Simulation summary

When Fe6GaSn (P4/mmm) (at 5 GPa) is calculated with GGA-PBEsol, the average volume per atom is 12.1 Å3/atom.
When Zn7S5Se2 (No. 119) is calculated with GGA-PBEsol, the electron effective mass m* is 0.14 m_0.
We ran r²SCAN on Zr3CN2 (No. 71) (+1.2% [001]/[010] shear strain) and found that its average DOS within approximately ±0.2 eV of the Fermi level is 0.276 states/eV per atom, its strain energy is 0.876 meV atom⁻¹ and its shearing stress is 1.886 GPa.
When Ba3HfZr2O9 (No. 65) is calculated with GGA-PBEsol, the electron effective mass m* is 0.47 m_0.
When ScZnAlO4 (R3m) is calculated with HSE06, the calculated Eg is 5.10 eV.
Measurements on unstrained AlN (P63mc) find a static permittivity of 8.8 (298 K). We ran GGA-PBEsol on AlN (-0.75% biaxial strain parallel to (0001)) and found that its static relative permittivity is 8.6.
We ran r²SCAN+rVV10 on AgCu2Al (No. 216) and found that its calculated Eg is 0.00 eV.
We ran r²SCAN on CuBiSe2 (No. 156) and found that its average DOS within approximately ±0.2 eV of the Fermi level is 0.416 states/eV per atom.
When MgCuO2 (P4mm) (on the lattice of MgSnO2) is calculated with vdW-DF-cx (remark: doubtful), the average DOS within approximately ±0.2 eV of the Fermi level is 0.214 states/eV per atom.
We ran vdW-DF on Sn3PtS8 (No. 166) (+1.6% biaxial strain parallel to (0001)) and found that its strain energy is 3.072 meV atom⁻¹ and its mean in-plane stress (negative in compression) is 1.188 GPa.
We ran HSE06 on an atomically thin sheet of CoCl2 and found that its calculated Eg is 4.13 eV.
We ran GGA-PBE on SrNi2Ge2 (No. 139) (9 GPa) and found that its average DOS within approximately ±0.2 eV of the Fermi level is 0.656 states/eV per atom.
We ran GGA-PBE on TaW2N3 (No. 187) and found that its stiffness matrix element C33 is 702.3 GPa and its stiffness matrix element C44 is 130.2 GPa.
When Ag2Cu3Se4 (No. 215) (-1.6% biaxial strain parallel to (001)) is calculated with SevenNet-l3i5 (machine-learned potential), the average volume per atom is 22.0 Å3/atom.
We ran PET-OMAD-S (machine-learned potential) on HgMgSnSe2S2 (No. 5) (remark: without LO-TO splitting) and found that its highest-frequency Γ mode without LO–TO splitting is 336 cm^-1.
When SnBr4 (No. 14) is calculated with LDA, the electron effective mass m* is 0.52 m_0.
We ran rVV10 on WMo3Se2Te6 (No. 44) and found that its calculated minimum direct band gap is 0.730 eV.
In the lab, CsCuO (Cmcm) shows a volume of 25.60 Å³/atom (diffraction). When CsCuO (No. 63) is calculated with MACE-MPA-0+D3(BJ) (machine-learned potential), the average volume per atom is 25.0 Å3/atom.
When Sc8InGaN10 (P-1) is calculated with GGA-PBE, the average volume per atom is 11.5 Å3/atom.
We ran GGA-PBEsol on Zr2FePt3 (No. 166) (remark: doubtful) and found that its average volume per atom is 16.1 Å3/atom.
We ran GGA-PBEsol on Na2SbNbO6 (No. 148) (remark: doubtful) and found that its directional harmonic mean hole mass ⟨1/mh*⟩⁻¹ is 2.548 m_0.
When HfTiN2 (P4/mmm) (at 2.5 GPa) is calculated with GGA-PBEsol, the volume change is -0.843 %.
We ran GFN1-xTB (tight binding) on WMoS2Se2 (No. 156) ((0001) in-plane biaxial strain of +1.5%, no out-of-plane cell relaxation) and found that its electron effective mass m* is 0.88 m_0.
When MgAg6 (No. 139) is calculated with GGA-PBEsol, the a-axis length is 2.926 Å, the unit-cell parameter c is 27.61 Å, the density is 9.431 g/cm^3, the mean NN distance is 2.855 Å, the shortest Mg–neighbor distance in the first coordination shell is 2.859 Å and the distance from Mg to its farthest first-shell neighbor is 2.926 Å.
We ran GGA-PBE on an atomically thin sheet of Sc2SeTe2 (remark: without LO-TO splitting) and found that its highest-frequency Γ mode without LO–TO splitting is 253 cm^-1.
We ran GGA-PBEsol on CuCrS2 (R-3m) (remark: doubtful) and found that its electron effective mass m* is 0.79 m_0.
When WVN2 (No. 123) is calculated with GGA-PBE, the density is 11.29 g/cm^3, the mean NN distance is 2.120 Å, the a-axis length is 3.020 Å, the unit-cell parameter c is 4.240 Å and the ⟨dNN⟩ (W site, 6-fold coordination) is 2.130 Å.
We ran PET-OMat-S (machine-learned potential) on MnFeNi (No. 156) and found that its stiffness matrix element C44 is 90.64 GPa, its Poisson's ratio (Voigt–Reuss–Hill average) is 0.141, its speed of sound (longitudinal, polycrystalline) is 5.281 km s⁻¹, its transverse acoustic velocity vT in polycrystalline form is 3.414 km s⁻¹ and its Debye temperature from elastic constants is 505.9 K.
When TiReS3Se (No. 156) is calculated with LDA, the largest atomic spin magnetic moment is 0.001 μB.
When an atomically thin sheet of GaSe is calculated with GGA-PBE, the calculated Eg is 1.83 eV.
When Cu7In3 (No. 5) is calculated with GGA-PBE, the average DOS within approximately ±0.2 eV of the Fermi level is 0.265 states/eV per atom.
We ran PBE+U on Ba2CrGaO5 (No. 74) and found that its a-axis length is 5.858 Å, its lattice constant b is 15.27 Å and its unit-cell parameter c is 5.990 Å.